Simulation summary

At the DFT (r2SCAN) level, Heusler Pd2MnSb [Fm-3m] shows a magnetic moment of 1.13 μB/atom. In experiments on it, the saturation moment per atom is 1.1 μB (powder).
According to DFT (r2SCAN), hexagonal Ca5Sb3 [#193] (remark: the magnetic order is undecided) has a magnetic moment of 0.12 μB/atom.
At the DFT (r2SCAN) level, rhombohedral GdNi3 [#166] shows a magnetic moment of 1.64 μB/atom. Measurements on it find a saturation moment per atom of 1.655 μB (polycrystal, 2 K, SQUID hysteresis loops).
According to DFT (PBEsol), orthorhombic ZrAu3 [#59] has a magnetic moment of 0.00 μB/atom.
At the DFT (r2SCAN) level, rhombohedral TaCo3 [#166] shows a magnetic moment of 0.47 μB/atom.
At the hybrid DFT (HSE06) level, orthorhombic MgFeGaO4 [#74] shows a magnetic moment of 0.71 μB/atom.
At the r2SCAN+rVV10 level, pyrargyrite (silver thioantimonite) shows a magnetic moment of 0.00 μB/atom.
At the DFT (r2SCAN) level, cubic ZrTi15N16 [#229] shows a magnetic moment of 0.00 μB/atom.
According to hybrid DFT (HSE06), orthorhombic KNd2CuS4 [#63] (remark: 4f moments left out) has a magnetic moment of 0.00 μB/atom.
According to r2SCAN+rVV10, orthorhombic YGaS3 [#63] has a magnetic moment of 0.00 μB/atom.
At the HSE06+D3 level, orthorhombic PdAsSe [#60] shows a magnetic moment of 0.00 μB/atom.
According to DFT (r2SCAN), cubic nickel orthotitanate [#227] (remark: the magnetic order is undecided) has a magnetic moment of 0.57 μB/atom.
At the DFT (r2SCAN) level, monoclinic V15CuC8 [#8] shows a magnetic moment of 0.00 μB/atom.
At the r2SCAN+rVV10 level, monoclinic aluminum telluride [#9] shows a magnetic moment of 0.00 μB/atom.
According to r2SCAN+D4, rhombohedral platinum sesquisulfide [#166] has a magnetic moment of 0.00 μB/atom.
At the rev-vdW-DF2 level, Sb2TeS2 [R3m] shows a magnetic moment of 0.00 μB/atom.
According to DFT (r2SCAN), triclinic Ag16Hg8PtGe7O32 [#1] has a magnetic moment of 0.00 μB/atom.
According to DFT (r2SCAN), cubic Bi13O20 [#197] (remark: the magnetic order is undecided) has a magnetic moment of 0.03 μB/atom.
At the DFT (r2SCAN) level, La32N31Se [Pm-3m] shows a magnetic moment of 0.00 μB/atom.
According to DFT (r2SCAN), Ba2YFe3O8 [P4/mmm] has a magnetic moment of 0.00 μB/atom.
According to r2SCAN+U, ilmenite-type lithium tantalate [#148] has a magnetic moment of 0.00 μB/atom.
According to r2SCAN+U, MgNi3O4 [Pm-3m] has a magnetic moment of 0.00 μB/atom.
According to r2SCAN+rVV10, L10 TiRh (remark: the magnetic order is undecided) has a magnetic moment of 0.00 μB/atom.
According to DFT (r2SCAN), cubic Ti3Ta [#225] has a magnetic moment of 0.34 μB/atom.
According to DFT (r2SCAN), cubic LiPdAl2 [#225] has a magnetic moment of 0.00 μB/atom.
According to optB86b-vdW, trigonal PbBi4Te7 [#164] has a magnetic moment of 0.00 μB/atom.
According to r2SCAN+D4, monoclinic SbTe2Se6 [#12] has a magnetic moment of 0.00 μB/atom.
At the DFT (r2SCAN) level, CrSi15N32 [R-3] (remark: the magnetic order is undecided) shows a magnetic moment of 0.04 μB/atom.
At the hybrid DFT (HSE06) level, monoclinic strontium triarsenide [#12] shows a magnetic moment of 0.00 μB/atom.
According to DFT (r2SCAN), monoclinic Sc3NiGe3 [#12] has a magnetic moment of 0.00 μB/atom.
At the rev-vdW-DF2 level, orthorhombic tin monoxide [#64] shows a magnetic moment of 0.00 μB/atom.
According to r2SCAN+rVV10, monoclinic Rb2InGe4As7 [#8] has a magnetic moment of 0.00 μB/atom.